{"compound": "orthorhombic bismuth selenochloride", "space_group": "Pnma", "method": "PBEsol", "lattice constant a [Å]": 12.75, "lattice constant b [Å]": 4.070, "lattice constant c [Å]": 7.281}
{"compound": "pyrite-type ZnSe2", "space_group": "Pa-3", "system": "I substituting for Se, 1 in 16", "method": "PBEsol", "net spin moment of the cell [μB]": 1, "largest spin moment on one atom [μB]": 0.242}
{"compound": "rhombohedral BiSbSe3", "space_group": "R3m", "method": "rev-vdW-DF2", "bulk modulus [GPa]": 37}
{"compound": "CuAu-ordered AlGaAs2", "space_group": "P-4m2", "method": "PBEsol", "lattice constant a [Å]": 4.012, "lattice constant c [Å]": 5.669, "density [g/cm³]": 4.486, "mean distance to the nearest neighbour [Å]": 2.456, "mean distance from As to its 4 nearest neighbours [Å]": 2.456}
{"compound": "cubic InZnNiLu", "space_group": "F-43m", "method": "PET-OMat-S (machine-learned potential)", "bulk modulus [GPa]": 90}
{"compound": "tetragonal CdTl2GeTe4", "space_group": "I-42m", "system": "(100) facet, 12.5 Å slab", "method": "PBE", "remark": "doubtful: it includes the strain energy of another functional's geometry", "surface energy [J/m2]": 0.1}
{"compound": "ZnCr2S4", "space_group": "I41/amd", "system": "Sb substituting for S, 1 in 16", "method": "PBE", "lattice constant a [Å]": 7.145, "lattice constant c [Å]": 10.09, "mean distance from the doped site to its 4 nearest neighbours [Å]": 2.617, "change in volume per atom [%]": 1.952}
{"compound": "Zn5SeTe4", "space_group": "R3m", "system": "(11-20) surface, 6.4 Å film", "method": "PBEsol", "ionization energy [eV]": 5.3}
{"compound": "triclinic SnGeS3Se", "space_group": "P1", "system": "Br atom occupying a S lattice site (Br_S) (site 1 of 3), 1-in-18 replacement", "method": "r2SCANh", "calculated gap between filled and empty levels [eV]": 1.167, "net spin moment of the cell [μB]": 1, "largest spin moment on one atom [μB]": 0.161}
{"compound": "orthorhombic Ge3Si3N8", "space_group": "Imm2", "system": "neutral vacancy on the Si sublattice (V_Si) (6-fold site), vs. pure elements, 28 atoms/cell", "method": "PBEsol", "remark": "doubtful: it includes the strain energy of another functional's geometry", "defect formation energy [eV]": 8.9}
{"compound": "monoclinic AlBP2", "space_group": "Cm", "method": "PBEsol", "volume [Å³/atom]": 16}
{"compound": "monoclinic Al3In5P7As", "space_group": "Cm", "system": "Pb atom occupying an In lattice site (Pb_In) (site 1 of 4), 20% Pb substitution", "method": "PBEsol", "lattice constant a [Å]": 8.216, "lattice constant b [Å]": 8.179, "lattice constant c [Å]": 12.25, "mean distance from the doped site to its 4 nearest neighbours [Å]": 2.710, "change in volume per atom [%]": 2.330}
{"compound": "tetragonal gold", "space_group": "I4/mmm", "system": "(100) facet, 8.5 Å slab", "method": "LDA", "mean distance to the nearest neighbour [Å]": 2.774, "distance between the film's outermost nuclei [Å]": 6.708, "shortest distance between two atoms [Å]": 2.764}
{"compound": "orthorhombic GaInCdO4", "space_group": "Imma", "system": "neutral Cd-on-In antisite (Cd_In), vs. pure elements, 28 atoms/cell", "method": "PET-OMat-S (machine-learned potential)", "defect formation energy [eV]": 2.7}
{"compound": "InAl2BSb4", "space_group": "R3m", "system": "(11-20) surface, 4.2 Å film", "method": "r2SCAN", "ionization energy [eV]": 5.2}
{"compound": "monoclinic Nb2Ta2CN3", "space_group": "C2/m", "system": "(010) facet, 7.5 Å slab", "method": "MACE-MPA-0 (machine-learned potential)", "surface energy [J/m2]": 2.2}
{"compound": "monoclinic Al5Ni", "space_group": "P2/m", "system": "(001) facet, 12.9 Å slab", "method": "r2SCAN", "remark": "doubtful: the cells may differ in a second way, such as a distortion that only some of them made, so their differences needn't come from the stated change", "density of states within about 0.2 eV of the Fermi level [states/eV per atom]": 0.442}
{"compound": "Mg3H2Cl4", "system": "(100)-oriented slab, ≈7-Å-thick layer with the outermost Cl substituted by Br, indices in the ordered crystal's lattice basis", "method": "HSE06@PBE", "calculated band gap [eV]": 5.4}
{"compound": "Li4Ag2PbBi", "space_group": "R3m", "system": "(11-20) surface, 9.4 Å film", "method": "PBE+D3(BJ)", "remark": "doubtful", "density of states within about 0.2 eV of the Fermi level [states/eV per atom]": 0.255}
{"compound": "tetragonal MoGeSi", "space_group": "I4mm", "system": "neutral vacancy on the Si sublattice (V_Si), 27-atom simulation cell", "method": "PBE", "density of states within about 0.4 eV of the Fermi level [states/eV per atom]": 0.411}
{"compound": "gallium(III) arsenide", "method": "r2SCAN", "volume [Å³/atom]": 23, "measured": "volume = 22.59 Å³/atom (diffraction)"}
{"compound": "trigonal ZrSiC2", "space_group": "P3m1", "system": "neutral vacancy on the C sublattice (V_C) (site 3 of 6), vs. pure elements, 36 atoms/cell", "method": "r2SCAN+rVV10", "remark": "doubtful: it includes the strain energy of another functional's geometry", "defect formation energy [eV]": 2.0}
{"compound": "tetragonal Ti2CN", "space_group": "P4/mmm", "system": "(110) facet, 4.3 Å slab", "method": "PBEsol", "work function [eV]": 3.4}
{"compound": "tetragonal TiGeO4", "space_group": "P-42_1m", "system": "(001) facet, 5.9 Å slab", "method": "SevenNet-l3i5 (machine-learned potential)", "surface energy [J/m2]": 0.8}